ZrTi2TaGe2 (P4mm)
functional: rSCAN
D(E) averaged from about 0.2 eV below to about 0.2 eV above EF: 0.685 states/eV per atom

Rb4CsH5 (#166)
functional: PBEsol
static relative permittivity: 8.7

Ta5Ge (#65)
functional: PBEsol
D(E) averaged from about 0.2 eV below to about 0.2 eV above EF: 0.735 states/eV per atom

As2Se3 (C2/m), +1.5% uniaxial strain along [100]
functional: HISS
calculated direct band gap: 1.370 eV
experiment: unstrained As2Se3 (phase not stated): smallest direct gap = 2.2 eV (single crystal, optical absorption and photoconduction)

Li2TlSbBr6 (R-3)
functional: optB88-vdW
orientationally averaged effective hole mass (harmonic average): 0.653 m₀
Hill shear modulus: 7.28 GPa
aggregate Young's modulus Y (VRH): 18.79 GPa
C11: 31.08 GPa
C12: 10.61 GPa

Mg2Pd3Ga (#164), at the lattice parameters of Mg2Pd3Sn
functional: PBEsol
ρ0λ along c: 9.602 10⁻¹⁶ Ω m²

Ti3NbAl4 (#6)
functional: r2SCAN
cell volume per atom: 16.2 A^3/atom

SrLa2S2H4 (#139)
functional: M06-2X
calculated band gap: 4.11 eV

HfNi5 (Cmmm), +1.5% biaxial strain in the (100) plane
functional: r2SCAN
E_strain: 3.950 meV per atom
average in-plane stress (tensile positive): 3.253 GPa

Pd3Cd2 (#139)
functional: optB88-vdW
D(E) averaged from about 0.2 eV below to about 0.2 eV above EF: 0.302 states/eV per atom

Cs2Be2Br5Cl (#8)
functional: r2SCAN
average distance from Cl to the nearest atom: 2.071 Å
average distance from Br to the nearest atom: 2.172 Å

Bi4As2Se3S (#8)
functional: r2SCAN
formation enthalpy: -0.28 eV atom⁻¹

NaBaSeF (#129), at the lattice parameters of NaBaTeF
functional: r2SCAN+D3(BJ)-ATM
remark: without LO-TO splitting
top zone-centre optical mode: 258 cm^-1

KCl3 (R-3m)
functional: r2SCAN
cell volume per atom: 39.2 A^3/atom

CeAg2Cd (#225), at the lattice parameters of CeAg2In
functional: SevenNet-0 (machine-learned potential)
remark: without LO-TO splitting
top zone-centre optical mode: 95 cm^-1

Al4SnSiSe2 (I-4)
functional: AFQMC
E_coh: 3.807 eV atom⁻¹

CuTlGeS4 (#82), at the lattice parameters of CuInGeS4
functional: PBEsol
mean NN distance: 2.284 Å
mean distance between the thallium site and the 4 closest atoms: 2.546 Å

V4WRu (Cmmm), -1% biaxial strain in the (001) plane
functional: PET-MAD-S 1.6 (machine-learned potential)
lowest zone-centre optic mode frequency (negative when imaginary): 156.2 cm^-1

InGa5Sb6 (#156), (10-10) biaxial strain, ε = -2%
functional: r2SCAN+D3(BJ)
E_strain: 8.713 meV per atom
average in-plane stress (tensile positive): -2.374 GPa

CaSiP2 (I-42d)
functional: PBEsol
remark: doubtful
static relative permittivity: 21.0

AgInSe2 (#166), (11-20) biaxial strain, ε = +1.5%
functional: r2SCAN
remark: without LO-TO splitting
top zone-centre optical mode: 176 cm^-1
experiment: unstrained AgInSe2 (I-42d): highest zone-centre phonon = 219 cm⁻¹ (single crystal, polarised far-infrared reflectivity at room temperature)

Mg2STe (#156)
functional: SevenNet-l3i5+D3(BJ) (machine-learned potential)
cell volume per atom: 27.2 A^3/atom

PtPdIn (#12), +5.4% shear deformation between [010] and [001]
functional: HSE06
calculated band gap: 0.00 eV

α-LaS2
functional: r2SCAN
cell volume per atom: 23.4 A^3/atom
experiment: LaS2 (Pnma): volume = 22.93 Å³/atom (diffraction)